crystal  space group  system  method  cell volume per atom [Å³/atom]  experiment
ordered Sn0.5Ge0.5  F-43m  P = 2 GPa  DFT (r2SCAN)  28  -
Al2Co3  R-3m  -  MACE-MPA-0 (machine-learned potential)  13  -
Sc2SbO2  I4/mmm  -  MACE-MPA-0 (machine-learned potential)  17  -
PbSbO2I  P21/m  -  r²SCAN+rVV10  24  -
Ni2CuSn  P4/mmm  -  DFT (LDA)  12  Ni2CuSn (Fm-3m): volume = 13.05 Å³/atom (diffraction)
ZrHfS3Te  P3m1  (0001) biaxial strain, ε = +0.75%  rVV10  25  -
Ni6CuNb  Cmmm  -  HSE12  11  -
Cd2HgSSe2  Cm  -  r²SCAN+D3(BJ)  27  -
AlMg2Ba2  C2/m  -  DFT (LDA)  32  -
ScLaGe2O7  C2  -  SevenNet-0+D3(BJ) (machine-learned potential)  14  -
Al2La6O  Fm-3m  -  TM  28  -
ZrWS2Te2  P3m1  -  DFT (LDA)  22  -
SnAg5  P-62m  (0001) biaxial strain, ε = +2%  hybrid DFT (HSE06)  19  -
Zn4HgSTe4  R3m  [1-100] axis strained uniaxially by -0.5%  DFT-PBEsol  27  -
ordered CdS0.25Te0.75  Pmn21  -  hybrid DFT (HSE06)  33  -
Li6S2Se  I4/mmm  -  DFT-PBEsol  16  -
Cd2MgSSe2  Cmc21  -  vdW-DF2  29  -
AlNaSe2  C2  [010] axis strained uniaxially by +2.4%  DFT-PBEsol  37  unstrained AlNaSe2 (C2/c): volume = 24.88 Å³/atom (diffraction)
rutile tin dioxide  -  -  DFT (r2SCAN)  12  volume = 11.92 Å³/atom (diffraction)
ZnCuZr4  P4/mmm  -  DFT-PBEsol  19  -
GaAl2N3  I4/mmm  at 5 GPa  hybrid DFT (HSE06)  8  -
AgLiSe  F-43m  -  DFT (r2SCAN)  20  -
WZrSe2Te2  P3m1  -  r²SCAN+rVV10  25  -
WCa2SeO8  I-4  -  DFT (r2SCAN)  13  -